First-principles data

formula	space group	case	theory	remark	result	expt.
Nb2W3	Fmmm, orthorhombic	(001) in-plane biaxial strain of +3%	PBEsol	-	DOS near EF (about ±0.2 eV) 0.551 states/eV per atom; strain-induced change in total energy 31.50 meV atom⁻¹; average in-plane normal stress (+ tensile, − compressive) 10.12 GPa	-
TiZrN2	P4/mmm	-	PBEsol+SOC	-	DOS near EF (about ±0.2 eV) 0.420 states/eV per atom; ⟨vF⟩ 7.296 10⁵ m/s	-
ScLuTi2O6	P-3m1	+0.8% biaxial strain in the (10-10) plane	vdW-DF-C09	-	DOS near EF (about ±0.2 eV) 0.455 states/eV per atom; near-EF spin polarization 53.02 %; maximum site-projected spin moment 0.472 μB	-
SnMoTe4	P3m1, trigonal	-	r²SCAN+rVV10	-	DOS near EF (about ±0.2 eV) 0.548 states/eV per atom	-
Ag3In3Sn2	Pmm2, orthorhombic	pressure: 4 GPa	LAK	-	DOS near EF (about ±0.2 eV) 0.344 states/eV per atom	-
WTiCN	P2/m	-	PBE	-	DOS near EF (about ±0.2 eV) 0.518 states/eV per atom	-
Ge2VSbTe5	P3m1, trigonal	-	rev-vdW-DF2	-	DOS near EF (about ±0.2 eV) 0.445 states/eV per atom; near-EF spin polarization 90.54 %; maximum site-projected spin moment 2.106 μB	-
InS (indium(II) sulfide)	F-43m, cubic	pressure: 1.5 GPa	LDA	-	DOS near EF (about ±0.2 eV) 0.632 states/eV per atom; ⟨vF⟩ 4.421 10⁵ m/s; enthalpy with the C2/m phase taken as zero 396.9 meV atom⁻¹	-
TaWS2Se2	P3m1	-3% biaxial strain in the (0001) plane	rSCAN	-	DOS near EF (about ±0.2 eV) 0.422 states/eV per atom	-
CdMnO2	R-3m, rhombohedral	-	r2SCAN	doubtful	DOS near EF (about ±0.2 eV) 0.071 states/eV per atom; near-EF spin polarization 87.44 %	-
RhAgCu4	R-3m	-	WC	doubtful	DOS near EF (about ±0.2 eV) 0.701 states/eV per atom	-
IrCo2	C2/c, monoclinic	-	PBE	doubtful	DOS near EF (about ±0.2 eV) 1.320 states/eV per atom	-
PtPd2NiSi4	Pm	+2% biaxial strain in the (001) plane, other dimensions held	LDA	-	DOS near EF (about ±0.2 eV) 0.270 states/eV per atom; strain-induced change in total energy 12.65 meV atom⁻¹; average in-plane normal stress (+ tensile, − compressive) 7.576 GPa	-
alpha-wolfram	-	-	PBE	-	DOS near EF (about ±0.2 eV) 0.460 states/eV per atom; ⟨vF⟩ 8.000 10⁵ m/s; G_VRH 148.7 GPa; polycrystalline Young's modulus (Hill) 383.7 GPa; second-order elastic constant C11 514.0 GPa; second-order elastic constant C12 200.1 GPa	shear modulus 160.6 GPa (293 K), Young's modulus 400 GPa (bulk), C11 501 GPa (cubic, single crystal, 293 K), C12 198 GPa (bcc, single crystal, 298 K)
cubic SrMoO3	Pm-3m	-	r2SCAN	-	DOS near EF (about ±0.2 eV) 0.359 states/eV per atom	-
LiNbSe3	C2/m, monoclinic	-	PBE	doubtful	DOS near EF (about ±0.2 eV) 0.163 states/eV per atom	-
β-MnO2	P42/mnm	-0.5% biaxial strain in the (100) plane	PBEsol	-	DOS near EF (about ±0.2 eV) 0.228 states/eV per atom; maximum site-projected spin moment 2.416 μB; strain-induced change in total energy 0.206 meV atom⁻¹; average in-plane normal stress (+ tensile, − compressive) -0.722 GPa	unstrained MnO2 (rutile, P42/mnm): ordered moment 2.34 μB (for Mn, neutron scattering)
HfSi	P63/mmc	-	PBEsol	doubtful	DOS near EF (about ±0.2 eV) 0.291 states/eV per atom; ⟨vF⟩ 4.920 10⁵ m/s	-
Ge3Sn2C3	P3m1, trigonal	pressure: 6 GPa	PBE	-	DOS near EF (about ±0.2 eV) 0.308 states/eV per atom	-
rock salt carborundum	Fm-3m, cubic	(001) in-plane biaxial strain of +1%	PBE	-	DOS near EF (about ±0.2 eV) 0.157 states/eV per atom; ⟨vF⟩ 4.960 10⁵ m/s; strain-induced change in total energy 1.919 meV atom⁻¹; average in-plane normal stress (+ tensile, − compressive) 3.770 GPa	-
MoGeSi	I4mm	-	PBEsol	-	DOS near EF (about ±0.2 eV) 0.141 states/eV per atom	-
fcc titanium	-	-	r2SCAN	-	DOS near EF (about ±0.2 eV) 1.562 states/eV per atom; ⟨vF⟩ 3.515 10⁵ m/s; G_VRH 39.54 GPa; polycrystalline Young's modulus (Hill) 106.3 GPa; second-order elastic constant C11 137.8 GPa; second-order elastic constant C12 101.8 GPa	Ti (P63/mmc): shear modulus 44.8 GPa (polycrystal, 298 K); Ti (alpha, P63/mmc): Young's modulus 105 GPa (polycrystal)
TiSb (titanium monoantimonide)	Fm-3m, cubic	-	LDA	-	DOS near EF (about ±0.2 eV) 1.087 states/eV per atom; ⟨vF⟩ 3.383 10⁵ m/s	-
VPt2S3Se3	P3m1, trigonal	in the SnPt2S3Se3 lattice	PBEsol	-	DOS near EF (about ±0.2 eV) 0.337 states/eV per atom; near-EF spin polarization 74.81 %; maximum site-projected spin moment 1.347 μB	-
Si4GeCSn2	Cm, monoclinic	+1.5% biaxial strain in (001), no Poisson relaxation	LDA	-	DOS near EF (about ±0.2 eV) 0.093 states/eV per atom; strain-induced change in total energy 5.719 meV atom⁻¹; average in-plane normal stress (+ tensile, − compressive) 2.953 GPa	-
Cd2SbBr	R-3m	-	r2SCAN	-	DOS near EF (about ±0.2 eV) 0.237 states/eV per atom; ⟨vF⟩ 7.076 10⁵ m/s	-
Nb3AlN4	P-6m2, hexagonal	-	PBEsol	-	DOS near EF (about ±0.2 eV) 0.049 states/eV per atom	-
WC-type niobium(III) nitride	-	-	rev-vdW-DF2	-	DOS near EF (about ±0.2 eV) 0.115 states/eV per atom	-
TiNiGeSi	Pm, monoclinic	uniaxial strain ∥ [100]: +1%	PBE	-	DOS near EF (about ±0.2 eV) 0.619 states/eV per atom; strain-induced change in total energy 0.691 meV atom⁻¹; σ (uniaxial, tension positive) 1.568 GPa	-
VCl	Fm-3m, cubic	-	r2SCAN	not the ground state	DOS near EF (about ±0.2 eV) 0.843 states/eV per atom; ⟨vF⟩ 3.927 10⁵ m/s; near-EF spin polarization 78.07 %; second-order elastic constant C12 22.72 GPa; second-order elastic constant C44 -0.10 GPa; maximum site-projected spin moment 3.207 μB	-
RuNbN2	P4/mmm, tetragonal	pressure: 6 GPa	AM05	-	DOS near EF (about ±0.2 eV) 0.541 states/eV per atom; ⟨vF⟩ 4.020 10⁵ m/s	-
CoNi2AgAl4	Pmmm, orthorhombic	-	PBE	-	DOS near EF (about ±0.2 eV) 0.449 states/eV per atom; near-EF spin polarization -15.97 %; maximum site-projected spin moment 0.606 μB	-